α-LiAlO₂, uniaxially strained by -4.5% along [0001]
functional: rigid-ion Morse (force field)
strain energy per atom: 13.23 meV/atom
σ_uniaxial (tensile > 0): -11.91 GPa

Ni2Ga3 [P-3m1]
functional: PBEsol
cell length a: 4.004 Å
unit cell dimension c: 4.862 Å
volumetric mass density: 8.035 g/cm3
mean nearest-neighbour distance: 2.417 Å
smallest first-neighbour distance of gallium: 2.412 Å
longest center-to-vertex distance in the Ga coordination polyhedron: 2.898 Å
measured: a = 4.06, c = 4.9 Å (D5_13 type)

PbSnTe₂ [R3̄m]
functional: PBE
volume: 34 A^3/atom

ZrTiNb₂N₄ [I4̄m2]
functional: r2SCAN
cell length a: 4.424 Å
unit cell dimension c: 8.819 Å
volumetric mass density: 7.331 g/cm3
mean nearest-neighbour distance: 2.181 Å

Ti₂CS MAX phase, at a pressure of 5 GPa
functional: LDA
density of states within about 0.2 eV of the Fermi energy: 0.234 states/eV per atom

SrAlSiH [P3m1], (0001) biaxial strain, ε = -1.5%
functional: PBEsol
polycrystalline shear wave velocity: 3.683 km/s
θD^el: 462.0 K

bcc Rb, at a pressure of 4.5 GPa
functional: r2SCAN
ρ(300 K): 10 micro-ohm cm
measured: Rb (bcc, Im-3m) at ambient pressure: resistivity 12 μΩ cm (298 K)

ordered Mg₀.₅Zn₀.₅O [P3m1]
functional: PBEsol
bulk modulus B: 132 GPa

NiMo [Pm-3m], on the lattice of WMo
functional: optB88-vdW
density of states within about 0.2 eV of the Fermi energy: 2.020 states/eV per atom
largest on-site spin moment: 0.000 μB

MgO [Fm3̄m]
functional: r2SCAN
G_VRH: 138.1 GPa
Hill Young's modulus EH: 326.4 GPa
c11: 320.4 GPa
c12: 96.05 GPa
c44: 158.7 GPa
measured: shear modulus 130 GPa, Young's modulus 310 GPa (ceramic, 298 K), C11 286 GPa (single crystal, 298 K, adiabatic), C12 95.4 GPa (rocksalt, single crystal, Brillouin scattering), C44 154.8 GPa (300 K)

HfNbC₂ [P3̄m1]
functional: PBE
density of states within about 0.2 eV of the Fermi energy: 0.338 states/eV per atom
average band velocity magnitude at EF: 5.247 10⁵ m/s
intraband plasma frequency ωp (isotropic average): 4.540 eV
ab-plane unscreened plasma frequency: 4.816 eV
ωp ∥ c: 3.930 eV
direction-averaged resistivity scaling figure of merit (ρ0λ): 13.33 10⁻¹⁶ Ω m²

GaBP₂ [P4̄m2]
functional: PBEsol
cell length a: 3.472 Å
unit cell dimension c: 5.132 Å
volumetric mass density: 3.824 g/cm3
mean nearest-neighbour distance: 2.103 Å